First-principles data

SOGGA run on MoSi2-type Ti2Pd [I4/mmm] finished: N(E) within ~0.4 eV of EF = 0.782 states/eV per atom
GGA-PBEsol run on HfCoAl5 [P4/mmm, no. 123], neutral Co-on-Al antisite defect (12-fold site), 28-atom cell finished: N(E) within ~0.4 eV of EF = 0.352 states/eV per atom
r²SCAN run on ordered Zr0.5Ti0.5Zn2 [F-43m, no. 216], Li dopant on a Zn site, 1 in 16 finished: N(E) within ~0.4 eV of EF = 0.417 states/eV per atom, spin polarization near EF = 4.86 %, maximum spin magnetic moment on a single atom = 1.533 μB
HSE run on MnP-type WP [Pnma], Ag substituting for W, 1 in 16 finished: N(E) within ~0.4 eV of EF = 0.327 states/eV per atom
rVV10 run on HfSTe [P-3m1], Sb substituting for Te, 1 in 8 finished: N(E) within ~0.4 eV of EF = 0.334 states/eV per atom
r²SCAN run on Nb2VCN2 [P3m1, no. 156], neutral interstitial N, 48-atom cell finished: N(E) within ~0.4 eV of EF = 0.395 states/eV per atom
GGA-PBEsol run on double perovskite Ba2NiOsO6 finished: N(E) within ~0.4 eV of EF = 0.510 states/eV per atom, spin polarization near EF = 35.32 %, maximum spin magnetic moment on a single atom = 1.599 μB; vs observed: ordered moment 2.13 μB (for Ni, 5 K, neutron powder diffraction in 45 kOe)
MS-B86bl run on TiW2NbSe8 [P-6m2, no. 187] finished: N(E) within ~0.4 eV of EF = 0.330 states/eV per atom
r2SCAN+rVV10 run on B2 CoGa [Pm-3m, no. 221], As dopant on a Co site, 1 in 16 finished: N(E) within ~0.4 eV of EF = 0.407 states/eV per atom, spin polarization near EF = 5.01 %, net magnetic moment of the simulation cell (spin only) = 10.1 μB, maximum spin magnetic moment on a single atom = 0.993 μB
LDA run on Mg2ScCu [P4mm] finished: N(E) within ~0.4 eV of EF = 0.694 states/eV per atom
rev-vdW-DF2 run on Zr3Ti3V4Si6 [Amm2, no. 38], neutral interstitial vanadium, 32-atom cell finished: N(E) within ~0.4 eV of EF = 0.644 states/eV per atom
GGA-PBEsol run on YCu3Ga2 [P63/mmc, no. 194], Si dopant on a Ga site, 1 in 12 finished: N(E) within ~0.4 eV of EF = 0.425 states/eV per atom
r2SCAN+rVV10 run on CrGa4 [R-3m], Ti substituting for Cr, 1 in 5 finished: N(E) within ~0.4 eV of EF = 0.359 states/eV per atom
LDA run on Rh3CuAl4 [Pmmm], neutral Cu vacancy, 32-atom cell finished: N(E) within ~0.4 eV of EF = 0.369 states/eV per atom
optB88-vdW run on ScCoP [Pnma, no. 62], neutral H at an interstitial site, 24-atom cell finished: N(E) within ~0.4 eV of EF = 0.660 states/eV per atom
r2SCAN+rVV10 run on MnNiSTe [R3m, no. 160] finished: N(E) within ~0.4 eV of EF = 0.461 states/eV per atom, spin polarization near EF = 32.19 %, maximum spin magnetic moment on a single atom = 4.095 μB